Sb-site As in Al<sub>2</sub>TiZrSb<sub>2</sub> [F222] (x_As = 8.33%) was studied in r²SCAN, where its density of states within about 0.4 eV of the Fermi level equals 0.422 states/eV per atom.
Within GGA-PBE, Ga4PAs2Sb [P-42m] is found to have an elastic constant C44 of 47.28 GPa, a Poisson's ratio (Hill average) of 0.233, a Vickers hardness (empirical estimate) of 5.718 GPa, a longitudinal speed of sound in a polycrystal of 4.698 km/s, a transverse speed of sound in a polycrystal of 2.772 km/s and an elastic Debye temperature of 314.9 K.
Within r²SCAN, TiZrSi<sub>2</sub> [Pmn2<sub>1</sub>] is found to have a lowest optical phonon at the zone centre (negative if imaginary) of 159.8 cm⁻¹.
Within GGA-PBE, Al<sub>3</sub>InO<sub>6</sub> [Cm] is found to have a density of 4.450 g/cm³, a mean distance to the nearest neighbour of 1.835 Å, a lattice constant a of 12.41 Å, a lattice constant b of 3.070 Å, a lattice constant c of 5.862 Å and a β of the conventional cell of 102.8 °.
Within GGA-PBE, the (100) Sn<sub>2</sub>SSe surface [Pmn2<sub>1</sub>] (6.2 Å thick film) is found to have a mean distance to the nearest neighbour of 2.570 Å, a distance between the film's outermost nuclei of 3.969 Å and a shortest distance between two atoms of 2.420 Å.
Within r²SCAN+rVV10, NbTaP<sub>2</sub>O<sub>10</sub> [P4mm] (remark: doubtful: it includes the strain energy of another functional's geometry) is found to have a formation energy of -2.78 eV/atom.
MgZnSiGeO6 [R3] was studied in rigid-ion Morse (force field), where its bulk modulus equals 193 GPa.
Within GGA-PBE, the (11-20) InAg<sub>3</sub> surface [P-6m2] (6.1 Å thick film) (remark: doubtful) is found to have a density of states within about 0.2 eV of the Fermi level of 0.370 states/eV per atom.
the (11-20) Ge<sub>2</sub>SiC surface [P3m1] (8.8 Å thick film) was studied in r²SCAN, where its mean distance to the nearest neighbour equals 2.067 Å, its distance between the film's outermost nuclei equals 8.261 Å and its shortest distance between two atoms equals 1.878 Å.
A two-dimensional (2D) nanosheet of SnCuO<sub>2</sub> [P4mm] (1-layer slab) was studied in PBE+D3(BJ) (remark: doubtful), where its density of states within about 0.2 eV of the Fermi level equals 0.237 states/eV per atom.
Within PET-OMAD-S (machine-learned potential), the (100) W<sub>2</sub>VTiN<sub>2</sub> surface [Imm2] (6.3 Å thick film) is found to have a surface energy of 1.90 J/m2.
InAlO3 [R32] was studied in GGA-PBEsol (remark: doubtful), where its hole mass (harmonic mean over directions) equals 1.803 m_e.
As-site Ru in LiAsF<sub>6</sub> [R-3] (1/4 substitution) was studied in GGA-PBE (remark: doubtful), where its largest spin moment on one atom equals 1.559 μB.
the (11-20) B<sub>2</sub>AsSb surface [R3m] (3.5 Å thick film) was studied in RPBE, where its ionization potential equals 4.84 eV.
As measured, SnZnP2 (chalcopyrite, I-42d) has an electron affinity of 4.25 eV. Within GGA-PBEsol, the (110) ordered chalcopyrite SnZnP<sub>2</sub> surface (6.0 Å thick film) is found to have an electron affinity of 5.09 eV.
Within r²SCAN+rVV10, a sheet of Ge2SeTe [Pmc21] (2 layers) (remark: doubtful: the cells may differ in a second way, such as a distortion that only some of them made, so their differences needn't come from the stated change) is found to have a cleavage energy of 0.52 J/m2.
A neutral Mg self-interstitial in SnMg<sub>2</sub>SiN<sub>4</sub> [I-4] (32 atoms per supercell) was studied in r²SCAN, where its theoretical widest gap near the Fermi level equals 1.762 eV and its theoretical gap between filled and empty levels equals 0.000 eV.
Within GGA-PBE, Ta<sub>2</sub>GaScO<sub>8</sub> [Cm] (remark: doubtful) is found to have a hole mass (harmonic mean over directions) of 1.622 m_e.
Within DFT-LDA, the (11-20) Al<sub>2</sub>GaIn<sub>2</sub>As<sub>5</sub> surface [R3m] (8.4 Å thick film) is found to have an ionization potential of 5.20 eV.
SnSi3O8 [C2/m] was studied in GGA-PBE, where its lattice constant a equals 8.666 Å, its lattice constant b equals 5.712 Å and its lattice constant c equals 4.399 Å.
Within MACE-MPA-0 (machine-learned potential), TiHfPb<sub>2</sub>O<sub>6</sub> [Amm2] is found to have a volume of 14.0 Å³/atom.
When bulk BaF2 (Fm-3m) is measured, the band gap is 10.5 eV. Within HSE03, the (001) surface of orthorhombic BaF2 [Pnma] (8.0 Å film) is found to have a theoretical band gap of 7.38 eV.
Within SCAN, a neutral O interstitial in RuC2 [Pmmn] (24-atom cell) is found to have a density of states within about 0.4 eV of the Fermi level of 0.452 states/eV per atom.
Within GGA-PBEsol, a neutral fluorine interstitial in HT-LCO (supercell size: 28 atoms, reference: pure elements) is found to have a formation energy of 1.44 eV.